Within GGA-PBEsol, a film, in (001) orientation, of As1 F6 Na1 (~8 Å thick, indexed on the ordered crystal's axes) is found to have an ionization potential of 9.84 eV.
A free-standing 2D crystal of S1 Sb6 Te8 (space group C2/m) (number of layers: 2) was studied in SCAN, where its ionization potential equals 4.85 eV.
The (11-20) surface of InGaAlP3 (space group P3m1) (6.0 Å film) was studied in GGA-PBE, where its ionization potential equals 5.49 eV.
Within GGA-PBEsol, a film, in (11-20) orientation, of B1 In1 P2 (~7 Å thick, indexed on the ordered crystal's axes) is found to have an ionization potential of 5.01 eV.
Within r²SCAN, an ordered Mg0.5Zn0.5O(11-20) slab (space group P3m1) (film 6.5 angstroms in thickness) is found to have an ionization potential of 5.90 eV.
In the lab, ZnTe (phase not stated) shows an ionisation energy of 5.76 eV (photothreshold). a wurtzite ZnTe(10-10) slab (film 3.7 angstroms in thickness) was studied in PBE0@PBE, where its ionization potential equals 6.24 eV.
Within PBE+D3(BJ), a free-standing 2D crystal of Ga4 S1 Se1 Te2 (space group Cm) (number of layers: 3) (remark: doubtful) is found to have an ionization potential of 5.11 eV.
When WS2 (R3m) is measured, the ionisation energy is 5.74 eV (film, 1 layer). Within LDA, a sheet of 2H-WS2 (space group P63/mmc) (3 layers) is found to have an ionization potential of 5.37 eV.
Experimentally, SiO2 (amorphous) has an ionisation energy of 9.4 eV. The (110) surface of stishovite (SiO2) (space group P42/mnm) (5.9 Å film) was studied in GGA-PBEsol, where its ionization potential equals 8.14 eV.
The (11-20) surface of Ca2NI (space group R-3m) (5.6 Å film) was studied in HSE06@PBE, where its ionization potential equals 3.80 eV.
Experimentally, GaN (P63mc) has an ionisation energy of 7.5 eV (p-type; sum of electron affinity and band gap). Within PBE0@PBE, the (10-10) surface of wurtzite GaN (space group P63mc) (8.4 Å film) is found to have an ionization potential of 6.89 eV.
a Be1 F6 Pd1(11-20) slab (space group R-3) (film 12.0 angstroms in thickness) was studied in LDA, where its ionization potential equals 9.42 eV.
Within PBE+D3(BJ), a sheet of CdCl2 (space group R-3m) (2 layers) is found to have an ionization potential of 7.98 eV.
A free-standing 2D crystal of Mo1 S2 Se2 W1 (space group Pm) (1 monolayer) was studied in PBE0@PBE, where its ionization potential equals 6.00 eV.
Within WC, a NaCl-type NaH(001) slab (film 7.2 angstroms in thickness) is found to have an ionization potential of 4.11 eV.
a Cd1 S1 Se2 Zn2(010) slab (space group Cm) (film 4.1 angstroms in thickness) was studied in LDA, where its ionization potential equals 6.13 eV.
The (010) face of sinoite (Si2N2O) (film 8.3 angstroms in thickness) was studied in HSE, where its ionization potential equals 7.47 eV.
Within GGA-PBE, a La1 Lu1 O3(11-20) slab (space group P3m1) (film 3.8 angstroms in thickness) is found to have an ionization potential of 4.57 eV.
an As2 In3 Sb1(11-20) slab (space group P3m1) (film 4.4 angstroms in thickness) was studied in GGA-PBEsol, where its ionization potential equals 5.01 eV.
A sheet of Sc2Ge2Se5 (space group P-3m1) (1 layer) was studied in HSE, where its ionization potential equals 6.38 eV.
In the lab, GaTe (C2/m) shows an ionisation energy of 4.95 eV. A sheet of GaTe (space group R3m) (1 layer) was studied in PBE+D3(BJ), where its ionization potential equals 5.33 eV.
A free-standing 2D crystal of r-BN (space group R3m) (1 monolayer) was studied in rev-vdW-DF2, where its ionization potential equals 5.98 eV.
Within GGA-PBEsol, a F3 Lu1(10-10) slab (space group P-3m1) (film 6.6 angstroms in thickness) is found to have an ionization potential of 9.00 eV.
The (11-20) surface of Zn2SeTe (space group P3m1) (6.2 Å film) was studied in GGA-PBEsol, where its ionization potential equals 5.64 eV.
A free-standing 2D crystal of Ge1 Sb2 Se4 (space group R3m) (1 monolayer) was studied in LDA (remark: doubtful), where its ionization potential equals 5.62 eV.
A free-standing 2D crystal of Br2 Cr2 O1 S1 was studied in rev-vdW-DF2 (remark: doubtful), where its ionization potential equals 5.76 eV.
Within rev-vdW-DF2, a free-standing 2D crystal of Br1 Cr1 S1 (space group Pmmn) (1 monolayer) is found to have an ionization potential of 5.97 eV.
The (110) surface of MgSnS2 (space group P4/mmm) (5.6 Å film) was studied in GGA-PBE, where its ionization potential equals 3.94 eV.
Within PBE+D3(BJ), an Al2 As3 Ga1(100) slab (space group I-4m2) (film 10.1 angstroms in thickness) is found to have an ionization potential of 5.07 eV.
Within GGA-PBE, an ordered Mg0.5Cd0.5Te(11-20) slab (space group R3m) (film 7.0 angstroms in thickness) is found to have an ionization potential of 5.49 eV.
The (11-20) surface of K4NaCl5 (space group R-3m) (4.4 Å film) was studied in GGA-PBE, where its ionization potential equals 6.10 eV.
Experimentally, SnSe (orthorhombic (GeS-type, Pnma)) has an ionisation energy of 4.92 eV ((100) face, XPS secondary cut-off). A free-standing 2D crystal of orthorhombic SnSe (space group Pnma) (1 monolayer) was studied in optB86b-vdW, where its ionization potential equals 4.38 eV.